Within GGA-PBEsol, CuO₃Sr₂ (Immm) is found to have a cell length a of 3.487 angstrom, a lattice parameter b of 3.911 angstrom and a unit-cell edge length c of 12.48 angstrom. Measurements on it find a = 3.496 Å (X-ray powder diffraction, on the paper's own axes).
Within GGA-PBEsol, B₂W₃(1 0 1) (P4/mbm) (9.7 Å thin film) is found to have a density of states within about 0.2 eV of the Fermi energy of 0.571 states/eV per atom.
Ag2Cd3HgAl2S8 (Pm) was studied in PBE0 (remark: doubtful: it includes the strain energy of another functional's geometry), where its E_mix (ref. AgCd₂AlS₄ and AgHg₂AlS₄, both Ama2) equals -2.266 meV per atom.
PbPd₂Sc₂ (P4/mbm) was studied in HSEsol+SOC, where its atomic volume equals 19 Å³ per atom.
Within BEEF-vdW, AsHgSb(112̄0) (P3m1) (15.8 Å thin film) is found to have a theoretical energy band gap of 0.0 eV.
Within HSE, the point defect Ti_Nb in η-carbide CCr₃Nb₃ (substituted fraction x = 1/12) (remark: doubtful: the average over energy may be far from the value at the Fermi level itself, and can even change the other way) is found to have a density of states within about 0.4 eV of the Fermi energy of 0.382 states/eV per atom.
The point defect V_In⁰ in InN₂Ti₃ (P6₃/mmc) (48-atom supercell) was studied in HSE12, where its density of states within about 0.4 eV of the Fermi energy equals 0.375 states/eV per atom.
The (010) surface of Pd5Au2Zn2 (C2/m) (4.0 Å film) was studied in r²SCAN, where its workfunction equals 5.0 eV.
Within rVV10, a sheet of SrMgBiI (R-3m) (2 layers) is found to have an ionization potential of 5.0 eV.
The point defect Hᵢ⁰ in Al₆As₆GaSb (R3m) (42-atom host supercell, chemical potentials taken from the elemental phases) was studied in r²SCAN (remark: doubtful), where its ΔEf equals 2.1 eV.
Within HSE, the point defect V_S⁰ (site 1 of 2) in a sheet of SSb₂SeTe (20-atom supercell) is found to have an ionization potential of 4.5 eV.
As2Te3 (P-1) was studied in HSE06+D3(BJ), where its theoretical largest gap near EF equals 0.291 eV and its theoretical HOMO-LUMO gap equals 0.291 eV. In experiments on As2Te3 (amorphous), the optical gap is 0.83 eV (298 K, Tauc gap).
Within BLYP, the point defect Ca_Ba (14-fold site) in Ag₂Ba₃ (R3̄) (substituted fraction x = 1/18) is found to have a density of states within about 0.4 eV of the Fermi energy of 0.865 states/eV per atom.
The point defect Sn_Sb in Au₃Sb₂ (Ibam) (substituted fraction x = 1/12) was studied in LDA (remark: doubtful: it includes the strain energy of another functional's geometry), where its ΔE_sub equals -0.3 eV.
Within r²SCAN, the point defect Sn_Si (8-fold site) in CaNi₄Si₆ (I4̄2m) (substituted fraction x = 1/18) is found to have a density of states within about 0.4 eV of the Fermi energy of 0.337 states/eV per atom.
Within r2SCAN+rVV10, a sheet of ordered WS₀.₅Te₁.₅ (Pm) (layer number N = 1) (remark: doubtful: the gap is so narrow that the bands may be crossed or inverted) is found to have a theoretical direct band gap of 0.119 eV.
Within HSEsol, ordered InAs₀.₅Sb₀.₅(1 1 0) (Pmc2₁) (15.4 Å thin film) (remark: doubtful: it includes the strain energy of another functional's geometry) is found to have a specific surface energy of 0.4 J m-2.
Within r²SCAN, Sc4RhAu2Ag (R-3m) is found to have a formation enthalpy of -0.8 eV/atom.
Within r²SCAN, the point defect V_N⁰ in BrCa₂N (R3̄m) (28-atom host supercell, chemical potentials taken from the elemental phases) is found to have a ΔEf of 4.3 eV.
Within HSE, Ag₂SnTe₃(0 1 0) (Fdd2) (20.3 Å thin film) is found to have an ionization potential of 5.3 eV.
FeMn₂(0 0 1) (C2/c) (9.8 Å thin film) was studied in r2SCAN+rVV10, where its density of states within about 0.2 eV of the Fermi energy equals 1.242 states/eV per atom.
The point defect Ta_Al in Al₂NiO₄ (I4₁/amd) (substituted fraction x = 1/8) was studied in TM, where its density of states within about 0.4 eV of the Fermi energy equals 0.197 states/eV per atom, its spin polarization near the Fermi level equals -99.45 %, its net magnetic moment of the simulation cell (spin only) equals 6 μB and its maximum spin magnetic moment on a single atom equals 1.485 μB.
Within r²SCAN, the (110) surface of Fe4PtNi (Pmmm) (4.2 Å film) (remark: doubtful) is found to have a workfunction of 4.6 eV.
The point defect As_Ge (next to 2 Ge and 2 Si) in Ge₃Si₇Sn₂ (Cm) (substituted fraction x = 1/9) was studied in vdW-DF3-opt2 (remark: doubtful: it includes the strain energy of another functional's geometry), where its ΔE_sub equals 0.5 eV.